{"compound": "TaNb₃In₂C₂", "space_group": "P3m1", "method": "RPA on RPBE's orbitals, for r2SCAN+rVV10's lowest face", "surface energy by the RPA [J/m²]": 2.13}
{"compound": "Mg4CdTe5", "space_group": "P3m1", "method": "r2SCAN with spin-orbit coupling", "spin splitting at the valence edge in r2SCAN [meV]": 0.000, "linear coefficient of the valence edge's spin splitting in r2SCAN [eV Å]": 0.00, "share of Rashba's pattern in the valence edge's spins in r2SCAN [%]": 0.00, "spin splitting at the conduction edge in r2SCAN [meV]": 0.000, "linear coefficient of the conduction edge's spin splitting in r2SCAN [eV Å]": 0.30}
{"compound": "Nd₂O₂(O₂)", "space_group": "C2/m", "system": "(111̄) face", "method": "r²SCAN", "remark": "4f levels left out", "ionization potential [eV]": 5.3}
{"compound": "Ti2VO5", "space_group": "Cc", "system": "(010) surface, on: cation", "method": "r2SCAN+U", "adsorption energy of CO on a metal or metalloid ion [eV]": -1.14}
{"compound": "magnesium tantalate", "space_group": "Pbcn", "method": "r²SCAN", "volume [Å³/atom]": 11, "observed": "MgTa2O6 (P42/mnm): volume = 11.38 Å³/atom (diffraction)"}
{"compound": "Sr2YSbO6", "space_group": "P21/c", "method": "HSE06 with spin-orbit coupling where it matters, at 300 K", "density-of-states mass of the electrons in HSE06 [mₑ]": 0.41}
{"compound": "CuAuS", "space_group": "Cmcm", "method": "HSE", "theoretical least direct gap [eV]": 1.75, "theoretical band gap with spin-orbit coupling [eV]": 1.55}
{"compound": "Ti₇WCo₁₆Ge₈", "space_group": "Fm3̄m", "method": "r²SCAN", "bulk modulus [GPa]": 204}
{"compound": "NdZrIr", "space_group": "P4/nmm", "system": "(001) surface", "method": "r²SCAN", "surface energy [J/m2]": 1.1}
{"compound": "Cs₂TeO₂F₄", "space_group": "I4/mmm", "method": "r2SCAN+rVV10", "volume [Å³/atom]": 21}
{"compound": "LiLaSe₂", "space_group": "P2₁/c", "method": "HSE", "theoretical band gap [eV]": 2.2}
{"compound": "InSbS₃", "space_group": "Cmc2₁", "method": "rev-vdW-DF2", "magnetic moment [μB/atom]": 0.0}
{"compound": "Na₂NiVF₇", "space_group": "Imma", "method": "HSE", "theoretical band gap [eV]": 3.6}
{"compound": "MgVO3", "space_group": "Cmcm", "system": "(110) surface", "method": "r²SCAN", "surface energy [J/m2]": 1.0}
{"compound": "LaAl₁₂", "space_group": "I4/mmm", "system": "(001) face", "method": "r²SCAN", "work function [eV]": 4.1}
{"compound": "ZrCo₅Si₃", "space_group": "P6₃/m", "method": "r²SCAN", "formation energy [eV/atom]": -0.5}
{"compound": "UNi₅", "space_group": "F4̄3m", "method": "r²SCAN", "magnetic moment [μB/atom]": 0.0}
{"compound": "FeAsTe", "space_group": "P21/c", "system": "(100) surface, no spin", "method": "r2SCAN+rVV10", "surface energy [J/m2]": 1.1}
{"compound": "Li₂SnTeO₆", "space_group": "Pnn2", "method": "r2SCAN+rVV10", "volume [Å³/atom]": 11, "observed": "volume = 10.89 Å³/atom (diffraction)"}
{"compound": "KGe3As3", "space_group": "Pnma", "method": "r²SCAN", "formation energy [eV/atom]": -0.3}
{"compound": "Li₄GaGe", "space_group": "P6/mmm", "method": "r²SCAN", "volume [Å³/atom]": 15}
{"compound": "SrPdF₅", "space_group": "C2/c", "method": "r2SCAN+rVV10", "theoretical band gap [eV]": 1.2}
{"compound": "CdAlAsSe", "space_group": "Pca2₁", "method": "r²SCAN", "formation energy [eV/atom]": -0.7}
{"compound": "Zn2Sn2As3P", "space_group": "C2", "system": "(210) surface", "method": "r2SCAN+rVV10", "surface energy [J/m2]": 0.9}
{"compound": "Sr₂Pd₃Sb₃", "space_group": "Immm", "system": "(001) face", "method": "the study of adsorption in HSE06+D4 (starting from r2SCAN's structures)", "adsorption energy of CO by HSE06+D4 [eV]": -0.48}
{"compound": "La₃Pd₂Cu₃", "space_group": "Cmcm", "system": "(041) face", "method": "r²SCAN", "work function [eV]": 2.9}
{"compound": "La2Al3Si", "space_group": "Pmm2", "system": "(012) surface", "method": "r²SCAN", "surface energy [J/m2]": 1.1}
{"compound": "Pd₄GaSi", "space_group": "Pmc2₁", "method": "r²SCAN", "magnetic moment [μB/atom]": 0.0}
{"compound": "MgHg₂Se₃", "space_group": "Imm2", "system": "(010) face", "method": "HSE06, as a correction to r2SCAN+rVV10", "ionisation energy by HSE06 [eV]": 6.34, "electron affinity by HSE06 at the most stable face [eV]": 5.37}
{"compound": "cobalt gallate", "space_group": "Fd3̄m", "method": "r²SCAN", "formation energy [eV/atom]": -1.8}
{"compound": "BeGa₂S₄", "space_group": "I4̄2m", "method": "GGA-PBEsol", "density [g/cm³]": 3.48, "energy above competing phases [meV/atom]": -17}
{"compound": "Fe₃Co₇", "space_group": "C2/m", "method": "r2SCAN+rVV10", "density [g/cm³]": 8.66, "energy above competing phases [meV/atom]": 17, "cohesive energy [eV/atom]": 5.09, "states at Fermi level [per eV per atom]": 0.70}